1. rhombohedral Ca$_{3}$Au$_{4}$Sn in R$\bar{3}$m: DFT-r2SCAN unit-cell parameter a 5.025 angstrom, c 24.78 angstrom
2. Ti4Nb3Pd in Pmmm: DFT-r2SCAN unit-cell parameter a 3.231 angstrom, lattice parameter b 4.565 angstrom, c 9.111 angstrom
3. orthorhombic NbVNi$_{6}$ in Pmm2: DFT-r2SCAN unit-cell parameter a 4.142 angstrom, lattice parameter b 5.012 angstrom, c 4.427 angstrom, density 8.963 g/cm³, ⟨d$_{NN}$⟩ 2.459 angstrom, Nb–neighbour distance averaged over the 12 closest atoms 2.558 angstrom
4. trigonal Na$_{2}$CdSTe in P3m1, point defect Zn$_{\mathrm{Cd}}$, 1-in-9 replacement: DFT-r2SCAN unit-cell parameter a 4.578 angstrom, c 7.197 angstrom, mean dopant–nearest-neighbour distance 2.311 angstrom, relative change in volume per atom -0.899 %
5. hexagonal YScCS in P6$_{3}$mc: DFT-r2SCAN unit-cell parameter a 3.583 angstrom, c 12.42 angstrom
6. CuGa5Te8 in C2: DFT-r2SCAN unit-cell parameter a 8.463 angstrom, lattice parameter b 11.90 angstrom, c 8.463 angstrom
7. rhombohedral Ta$_{6}$Zn$_{7}$ in R$\bar{3}$m: DFT-r2SCAN unit-cell parameter a 5.016 angstrom, c 27.30 angstrom, density 12.92 g/cm³, ⟨d$_{NN}$⟩ 2.592 angstrom, shortest interatomic distance d$_{min}$ 2.469 angstrom [experiment: a = 5.035, c = 27.528 Å (cell quoted from ICSD entry 652935)]
8. trigonal AlSiP in P3m1, point defect Hg$_{\mathrm{Al}}$ (next to 3 P and 1 Si), 1-in-18 replacement: DFT-r2SCAN unit-cell parameter a 3.877 angstrom, c 9.522 angstrom, mean distance between the dopant and its 4 nearest neighbours 2.521 angstrom, relative change in volume per atom 0.603 %
9. trigonal Mg$_{6}$PtGa$_{2}$ in P31m, point defect Pb$_{\mathrm{Mg}}$ (13-fold site), 1-in-36 replacement: DFT-PBEsol unit-cell parameter a 7.741 angstrom, c 3.325 angstrom, mean distance between the dopant and its 13 nearest neighbours 3.168 angstrom, relative change in volume per atom 1.305 %
10. ThSi2-type yttrium disilicide, point defect Cd$_{\mathrm{Si}}$, 1-in-20 replacement: DFT-r2SCAN unit-cell parameter a 4.010 angstrom, c 14.52 angstrom, mean distance between the dopant and its 3 nearest neighbours 2.476 angstrom, relative change in volume per atom 1.510 %
11. rhombohedral Zr$_{4}$RhCu$_{3}$ in R$\bar{3}$m, point defect Au$_{\mathrm{Rh}}$, 1-in-4 replacement: DFT-r2SCAN unit-cell parameter a 4.618 angstrom, c 22.79 angstrom, mean distance between the dopant and its 8 nearest neighbours 2.894 angstrom, relative change in volume per atom 0.912 %
12. ZrIrCoZn in F-43m, Fe substituting for Ir, 1 in 8: DFT-r2SCAN (remark: doubtful: a missing or small moment may come from starting with too little spin, or none) unit-cell parameter a 6.151 angstrom, mean distance between the dopant and its 8 nearest neighbours 2.604 angstrom, relative change in volume per atom -1.070 %
13. rhombohedral Ti$_{2}$CAs in R$\bar{3}$m, vanadium at the titanium position, 1-in-14 replacement: DFT-r2SCAN unit-cell parameter a 3.228 angstrom, c 17.67 angstrom, mean distance between the dopant and its 3 nearest neighbours 2.097 angstrom, relative change in volume per atom -0.789 %
14. rhombohedral Zr$_{2}$TiMoC$_{4}$ in R3m, point defect B$_{\mathrm{C}}$ (next to 3 Mo and 3 Zr), 1-in-16 replacement: DFT-r2SCAN unit-cell parameter a 3.206 angstrom, c 31.38 angstrom, mean distance between the dopant and its 6 nearest neighbours 2.298 angstrom, relative change in volume per atom 0.546 %
15. orthorhombic Zr$_{2}$CuGe$_{4}$ in Cmcm, point defect Si$_{\mathrm{Ge}}$ (site 3 of 4), 6.25% Si-doped: DFT-r2SCAN unit-cell parameter a 3.786 angstrom, lattice parameter b 33.59 angstrom, c 3.775 angstrom, mean distance between the dopant and its 8 nearest neighbours 2.770 angstrom, relative change in volume per atom -0.491 %
16. Ba3SnN in Pm-3m: DFT-r2SCAN unit-cell parameter a 5.535 angstrom
17. orthorhombic In$_{3}$Ga$_{4}$AlAs$_{8}$ in Amm2: DFT-r2SCAN unit-cell parameter a 8.242 angstrom, lattice parameter b 8.235 angstrom, c 11.70 angstrom
18. Pt8PdCu2 in P-1: DFT-r2SCAN unit-cell parameter a 3.881 angstrom, lattice parameter b 6.140 angstrom, c 7.255 angstrom
19. trigonal Cu$_{2}$GaAlO$_{4}$ in P$\bar{3}$m1, point defect Mg$_{\mathrm{Cu}}$, 25% Mg-doped: DFT-r2SCAN unit-cell parameter a 2.928 angstrom, c 11.53 angstrom, mean distance between the dopant and its 2 nearest neighbours 1.999 angstrom, relative change in volume per atom 2.562 %
20. tetragonal Ba$_{2}$NiO$_{4}$ in I4/mmm, point defect K$_{\mathrm{Ba}}$, 25% K-doped: DFT-r2SCAN unit-cell parameter a 3.944 angstrom, c 12.96 angstrom, mean distance between the dopant and its 9 nearest neighbours 2.778 angstrom, relative change in volume per atom -0.620 %
21. monoclinic Pt$_{2}$Te$_{3}$ in C2/m, point defect Al$_{\mathrm{Pt}}$ (next to 3 Pt and 3 Te), 1-in-12 replacement: DFT-r2SCAN unit-cell parameter a 6.990 angstrom, lattice parameter b 4.035 angstrom, c 17.87 angstrom, mean distance between the dopant and its 6 nearest neighbours 2.702 angstrom, relative change in volume per atom 0.526 %
22. monoclinic Ag$_{4}$SiSe$_{4}$ in Cm: DFT-PBEsol unit-cell parameter a 8.943 angstrom, lattice parameter b 8.786 angstrom, c 6.560 angstrom
23. tetragonal Pt$_{9}$AlSn$_{2}$ in P4/mmm, point defect Zn$_{\mathrm{Pt}}$ (site 3 of 4), 1-in-36 replacement: DFT-r2SCAN unit-cell parameter a 3.988 angstrom, c 11.90 angstrom, mean distance between the dopant and its 12 nearest neighbours 2.814 angstrom, relative change in volume per atom -0.047 %
24. Rh2Co5 in R-3m: DFT-PBEsol unit-cell parameter a 2.558 angstrom, c 42.90 angstrom, density 10.26 g/cm³, ⟨d$_{NN}$⟩ 2.466 angstrom, shortest interatomic distance d$_{min}$ 2.417 angstrom
25. rhombohedral AgSb$_{3}$ in R$\bar{3}$m: DFT-r2SCAN unit-cell parameter a 4.209 angstrom, c 20.59 angstrom, density 7.465 g/cm³, ⟨d$_{NN}$⟩ 2.933 angstrom, shortest interatomic distance d$_{min}$ 2.889 angstrom
26. monoclinic Pd$_{2}$Au$_{2}$AgCu$_{2}$ in C2/m: DFT-r2SCAN unit-cell parameter a 8.872 angstrom, lattice parameter b 4.001 angstrom, c 5.955 angstrom, density 13.28 g/cm³, ⟨d$_{NN}$⟩ 2.661 angstrom, angle β between the conventional lattice vectors a and c 95.28 °
27. monoclinic SnPSe$_{3}$ in Pc, point defect Te$_{\mathrm{Se}}$ (site 6 of 6), 8.33% Te-doped: DFT-PBEsol (remark: doubtful: the cells may differ in a second way, such as a distortion that only some of them made, so their differences needn't come from the stated change) unit-cell parameter a 6.938 angstrom, lattice parameter b 7.607 angstrom, c 11.61 angstrom, relative change in volume per atom 2.066 %
28. SrAlSiN3 in P21: DFT-r2SCAN unit-cell parameter a 5.692 angstrom, lattice parameter b 5.160 angstrom, c 5.726 angstrom
29. orthorhombic Cd$_{2}$Zn$_{2}$S$_{3}$Se in Fmm2: DFT-r2SCAN unit-cell parameter a 7.979 angstrom, lattice parameter b 8.034 angstrom, c 11.53 angstrom
30. trigonal Ca$_{2}$AsI in P3m1: DFT-r2SCAN unit-cell parameter a 4.451 angstrom, c 8.055 angstrom
31. triclinic TaTe$_{4}$I in P$\bar{1}$: rev-vdW-DF2 unit-cell parameter a 6.706 angstrom, lattice parameter b 7.866 angstrom, c 8.535 angstrom, density 7.016 g/cm³, ⟨d$_{NN}$⟩ 2.911 angstrom, I–neighbour distance averaged over the 2 closest atoms 3.196 angstrom
32. Sr$_{2}$Au$_{2}$Bi, (110)-oriented film, with a thickness of about 14 Å, orientation given in the ordered crystal's own axes: DFT-PBEsol unit-cell parameter a 3.782 angstrom, lattice parameter b 8.020 angstrom, ⟨d$_{NN}$⟩ 2.965 angstrom, thickness excluding van der Waals radii 11.76 angstrom